DFT results

| formula | space group | case | functional | remark | result | measured |
|---|---|---|---|---|---|---|
| Ce2SnPbO6 | R3 | +3% (0001) biaxial strain, out-of-plane dimension fixed | DFT-PBEsol | - | mean distance to the nearest neighbour 2.218 Å; shortest distance from O to its first shell of neighbours 2.193 Å; longest distance from O to its first shell of neighbours 2.349 Å | - |
| rutile HfO2 | - | -1% axial strain in the [100] direction | DFT-PBEsol | without LO-TO splitting | top optical phonon 802 cm-1 | unstrained HfO2 (P21/c): highest zone-centre phonon 773 cm⁻¹ (Raman scattering) |
| Si2CGe | Pmn21 | - | revTPSS | - | energy of formation 0.1 eV/atom | - |
| Hf6C5 | C2/m | - | PET-OMAD-S (machine-learned potential) | without LO-TO splitting | top optical phonon 662 cm-1 | - |
| Cu3Zn2O5 | R-3m | - | DFT-PBE | - | density of states within about 0.2 eV of the Fermi level 0.599 states/eV per atom; spin polarisation near the Fermi level -46.32 %; largest spin moment on one atom 0.548 μB | - |
| PbGeSiN4 | Pm | - | DFT-PBE | - | calculated smallest direct gap 0.513 eV | - |
| TiNb2N3 | P-3m1 | lattice parameters set to HfNb2N3 values | LAK | - | density of states within about 0.2 eV of the Fermi level 0.481 states/eV per atom | - |
| HfV2Si3C6 | P31m | - | DFT-PBE | - | energy of formation 0.0 eV/atom | - |
| ordered Sr0.5Ca0.5SnO3 | Fm-3m | - | DFT-PBEsol | - | energy of formation -2.2 eV/atom | - |
| CdZnSe2 | P3m1 | - | PBE+D3(BJ) | - | lowest optical phonon at the zone centre (negative if imaginary) 37.49 cm⁻¹ | - |
| β-LiGaO2 | - | +1% (010) biaxial strain, out-of-plane dimension fixed | DFT-PBE | - | calculated band gap 3.1 eV | unstrained LiGaO2 (Pna21): band gap 5.2 eV |
| HgTiO3 | Imma | - | PBEsol+U | doubtful | hole mass (harmonic mean over directions) 2.116 m_e | - |
| Cd2SnZnO4 | Pm | (001) in-plane biaxial strain of -1.2% | r²SCAN+D3(BJ) | - | energy relative to the unstrained cell 1.552 meV/atom; mean in-plane stress, positive in tension -1.358 GPa | - |
| cubic Li3Sb | - | (111) in-plane biaxial strain of +1.2% | DFT-PBE | - | calculated band gap 0.7 eV | unstrained Li3Sb (β, Fm-3m): band gap 1.25 eV |
| CaAgGaSb2 | P3m1 | +2% biaxial strain in the (0001) plane | DFT-PBE | - | density of states within about 0.2 eV of the Fermi level 0.285 states/eV per atom | - |
| Sc2O3 | Fdd2 | lattice parameters set to Au2O3 values | DFT-PBEsol | - | calculated band gap 3.8 eV | unstrained Sc2O3 (Ia-3): band gap 5.9 eV (single crystal) |
| B3 ZnO | - | +2% (111) biaxial strain, out-of-plane dimension fixed | DFT-PBE | without LO-TO splitting | top optical phonon 337 cm-1 | unstrained ZnO (P63mc): highest zone-centre phonon 551.7 cm⁻¹ (single crystal, 10 K, inelastic neutron scattering) |
| Al4NP2As | Amm2 | external pressure of 8 GPa | GFN1-xTB (tight binding) | - | volume 17 Å³/atom | - |
| Ta2Se5 | Cmmm | external pressure of 1.5 GPa | DFT-PBE | - | lattice constant a 5.134 Å; lattice constant b 15.35 Å; lattice constant c 4.983 Å; density 6.400 g/cm³; mean distance to the nearest neighbour 2.503 Å; shortest distance from Ta to its first shell of neighbours 2.466 Å | - |
| HfVRe | Imma | - | DFT-PBE | - | density of states within about 0.2 eV of the Fermi level 0.504 states/eV per atom | - |
| ordered MgSn0.5Ge0.5O3 | R3 | -0.8% axial strain in the [1-100] direction | DFT-PBEsol | - | volume 10 Å³/atom | - |
| Sr2TiVO6 | P4/mmm | +2.25% shear deformation between [100] and [001] | DFT-r2SCAN | - | density of states within about 0.2 eV of the Fermi level 0.182 states/eV per atom; spin polarisation near the Fermi level 99.47 %; largest spin moment on one atom 0.981 μB; energy relative to the unstrained cell 2.259 meV/atom; shear stress 2.752 GPa | - |
| ZnV2O6 | C2 | external pressure of 15 GPa | PET-MAD-S 1.6+D3(BJ) (machine-learned potential) | - | volume 10 Å³/atom | ZnV2O6 (C2) at ambient pressure: volume 11.07 Å³/atom (diffraction) |
| ordered Mg0.75Zn0.25S0.75Se0.25 | Pmm2 | (001) in-plane biaxial strain of -3% | PW91 | - | calculated smallest direct gap 2.579 eV | - |